Computed values

Calculations on N1 P3 Pt2 [P2<sub>1</sub>, monoclinic] (-4.5% uniaxial strain along [010]) with DFT (r2SCAN) yield a wavenumber of the lowest-lying optical phonon at the Brillouin zone centre (negative if imaginary) of 116.4 cm⁻¹.

Calculations on Hf2 N1 Ta1 Ti1 [P4/mmm, tetragonal] with SevenNet-0 (machine-learned potential) yield an elastic constant C<sub>44</sub> of 43.76 GPa, a Poisson's ratio ν<sub>H</sub> in the Hill approximation of 0.348, a polycrystalline P-wave velocity of 4.293 km/s, an isotropic aggregate V<sub>S</sub> of 2.072 km/s and a θ<sub>D</sub>^el of 268.1 K.

With PET-OMat-S (machine-learned potential), we obtain for Ni1 Pd5 Ti2 [I4/mmm, tetragonal] a G<sub>H</sub> of 88.79 GPa, a VRH-averaged elastic modulus E of 228.2 GPa, a highest Gamma-point phonon wavenumber of the calculated cell of 249.4 cm⁻¹, a TiNi<sub>3</sub>–TiPd<sub>3</sub> mixing energy (Pm-3m endmembers as reference) of 27.18 meV/atom, a Poisson's ratio ν<sub>H</sub> in the Hill approximation of 0.285 and a polycrystalline P-wave velocity of 5.499 km/s.

Calculations on rhombohedral Bi2Te3 [R-3m] (+1.5% uniaxial strain along [11-20]) with rev-vdW-DF2 (remark: without LO-TO splitting) yield a highest phonon wavenumber at q = 0 (without LO–TO splitting) of 137 cm⁻¹. Experiment gives unstrained Bi2Te3 (R-3m) a highest zone-centre phonon of 137.6 cm⁻¹ (4 K, Raman scattering).

With DFT (r2SCAN), we obtain for Mg1 N4 Ni1 Th2 [Pmm2, orthorhombic] (+3% shear strain between [001] and [100]) a mean density of states in a window of roughly ±0.2 eV centred on E<sub>F</sub> of 0.191 states/eV per atom, a total energy per atom referenced to zero strain of 0.931 meV/atom and a σ<sub>shear</sub> of 0.672 GPa.

Calculations on O2 Sr1 [Immm, orthorhombic] with hybrid DFT (HSE06) yield a theoretical minimum direct band gap of 4.388 eV.

With hybrid DFT (HSE06), we obtain for Cd2Hg2STe3 [P3m1] a volume of 33 Å³/atom.

With DFT (r2SCAN), we obtain for Al3 Cd1 Ru2 [P4/mmm, tetragonal] a mean density of states in a window of roughly ±0.2 eV centred on E<sub>F</sub> of 0.239 states/eV per atom.

Calculations on C1 Mg1 Sc1 Sn1 Ti1 [Pmmm, orthorhombic] (+2.25% uniaxial strain along [010]) with DFT (r2SCAN) yield a first-shell Ti bond distance (max.) of 2.131 Å and an average strain perpendicular to the loading direction of -0.348 %.

With HSEsol, we obtain for YPd2Sn [Fm-3m] (at 10 GPa) a volume of 17 Å³/atom. Measurements on YPd2Sn (Fm-3m) at ambient pressure find a volume of 18.96 Å³/atom (diffraction).

Calculations on ordered Hf<sub>0.5</sub>Ti<sub>0.5</sub>PdCuAl [P-4m2, tetragonal] with hybrid DFT (HSE06) (remark: doubtful: it includes the strain energy of another functional's geometry) yield a formation energy from the elements of -0.6 eV atom⁻¹.

Calculations on Ce1 Pd2 Sb2 Zr1 [C2/m, monoclinic] (-3% uniaxial strain along [11-20]) with DFT-PBEsol yield a volume of 21 Å³/atom.

With DFT-PBEsol, we obtain for Cu1 La2 N1 Zn1 [P4/mmm, tetragonal] a mean density of states in a window of roughly ±0.4 eV centred on E<sub>F</sub> of 0.622 states/eV per atom, a G<sub>H</sub> of 45.70 GPa, a VRH-averaged elastic modulus E of 116.8 GPa, an elastic constant C<sub>11</sub> of 158.8 GPa, an elastic constant C<sub>12</sub> of 41.73 GPa and an elastic constant C<sub>13</sub> of 54.72 GPa.

Calculations on Ba2 Se6 Sn1 Ti1 [Fm-3m, cubic] with HISS yield a theoretical E<sub>gap</sub> of 0.0 eV.

With DFT-PBEsol, we obtain for Ge2 La2 Te1 [R-3m, rhombohedral] a mean density of states in a window of roughly ±0.2 eV centred on E<sub>F</sub> of 0.400 states/eV per atom, a direction-averaged Drude plasma frequency of 3.449 eV, a ħω_p,ab of 4.039 eV, a ħω_p,c of 1.748 eV, a bulk resistivity × MFP, directional mean of 24.58 10⁻¹⁶ Ω m² and a ρλ figure of merit for basal-plane transport of 18.44 10⁻¹⁶ Ω m².

Calculations on orthorhombic AgCNS (-1% biaxial strain in the (001) plane) with DFT-PBEsol yield a volume of 20 Å³/atom. In the lab, unstrained AgCNS (Pnnm) shows a volume of 20.16 Å³/atom (diffraction).

With DFT (r2SCAN), we obtain for Ni1 Ru2 [P-3m1, trigonal] a mean density of states in a window of roughly ±0.2 eV centred on E<sub>F</sub> of 1.351 states/eV per atom, an average v<sub>F</sub> of 3.764 10⁵ m/s, a direction-averaged Drude plasma frequency of 7.531 eV, a ħω_p,ab of 8.111 eV, a ħω_p,c of 6.211 eV and a bulk resistivity × MFP, directional mean of 4.370 10⁻¹⁶ Ω m².

Calculations on Cu1 Hf1 Ta1 Zr1 [I4/mmm, tetragonal] with hybrid DFT (HSE06) (remark: doubtful: the cell and its end members may not have kept one structure) yield a HfZr<sub>2</sub>Cu–HfTa<sub>2</sub>Cu mixing energy (P4/mmm endmembers as reference) of 18.79 meV/atom.

With MACE-MPA-0 (machine-learned potential), we obtain for Y4SbS3 [Cmmm] a G<sub>H</sub> of 44.08 GPa, a VRH-averaged elastic modulus E of 111.2 GPa, a Poisson's ratio ν<sub>H</sub> in the Hill approximation of 0.261, a polycrystalline P-wave velocity of 5.175 km/s, an isotropic aggregate V<sub>S</sub> of 2.941 km/s and a θ<sub>D</sub>^el of 340.5 K.

Calculations on Cu1 P1 S4 [P-1, triclinic] with GW (G₀W₀@r²SCAN) yield a theoretical E<sub>gap</sub> of 2.1 eV.

With DFT (r2SCAN), we obtain for Hf2V2W3 [R-3m] (on the lattice of Ti2V2W3) a mean density of states in a window of roughly ±0.2 eV centred on E<sub>F</sub> of 1.055 states/eV per atom.

With hybrid DFT (HSE06), we obtain for Y2Ni2GeSi [P-6m2] a volume of 18 Å³/atom.

Calculations on Al4 Pt1 Rh3 [Pmmm, orthorhombic] with DFT-PBEsol yield a wavenumber of the lowest-lying optical phonon at the Brillouin zone centre (negative if imaginary) of 95.04 cm⁻¹.

With PET-OMat-S (machine-learned potential), we obtain for Cu2 Mg1 Rh1 [P4/mmm, tetragonal] (remark: without LO-TO splitting) a highest phonon wavenumber at q = 0 (without LO–TO splitting) of 317 cm⁻¹.

Calculations on Ca2 S1 Sb2 Sr2 [I4/mmm, tetragonal] with GLLB-SC yield a hole effective mass m<sub>h</sub>* harmonically averaged over directions of 0.439 m₀.

Calculations on Cu1 La1 Pt2 Si2 [P-3m1, trigonal] with WC yield a mean density of states in a window of roughly ±0.2 eV centred on E<sub>F</sub> of 0.548 states/eV per atom.

With DFT (r2SCAN), we obtain for O4 Si1 Sr2 [I4/mmm, tetragonal] (remark: without LO-TO splitting) a highest phonon wavenumber at q = 0 (without LO–TO splitting) of 622 cm⁻¹.

With DFT (r2SCAN), we obtain for Al4 Ir2 Rh1 [R-3m, rhombohedral] an electron-phonon resistivity at 300 K of 13 uOhm cm.

Calculations on Ga1 Pd2 Pt1 [Fmmm, orthorhombic] with DFT (LDA) yield a volume of 14 Å³/atom.

Calculations on As2 Au1 Cs4 Cu1 [C2/m, monoclinic] (at 2 GPa) with DFT (r2SCAN) (remark: doubtful) yield a relative permittivity ε<sub>r</sub> (electronic contribution, averaged over directions) of 6.766 and a n<sub>∞</sub> (orientational average) of 2.601.

With DFT-PBEsol, we obtain for B3 Mo2 [Imm2, orthorhombic] a polycrystalline P-wave velocity of 8.810 km/s, an isotropic aggregate V<sub>S</sub> of 5.287 km/s and a θ<sub>D</sub>^el of 820.7 K.

With hybrid DFT (HSE06), we obtain for AgCu2I4 [P-42m] (-1.2% biaxial strain in the (001) plane) a total energy per atom referenced to zero strain of 0.641 meV/atom and an average in-plane stress (tensile positive) of -0.176 GPa.